First-principles data

compound	symmetry	case	functional	cell volume per atom [Å³/atom]	lab value
δ-AuSn	-	-	PET-OMat-S (machine-learned potential)	23.9	volume 22.35 Å³/atom (diffraction)
Y4HfZr3O14	R-3m	+1.5% biaxial strain in the (0001) plane	DFT-PBEsol	13.1	-
FeGeOS	P4/nmm	-	r²SCAN+rVV10	19.0	-
Ir7Zr	Fm-3m	-	DFT (r2SCAN)	14.9	-
C2TaTi3Tl2	P3m1	under 6 GPa pressure	DFT-PBEsol	14.5	-
RbSbSr	P6_3/mmc	-	DFT (LDA)	34.1	-
C6H4S4	P2_1/c	-	HSE06+D3	14.3	volume 13.96 Å³/atom (150 K, diffraction)
CaS	P63/mmc	-	MACE-MPA-0 (machine-learned potential)	28.7	CaS (Fm-3m): volume 23.03 Å³/atom (diffraction)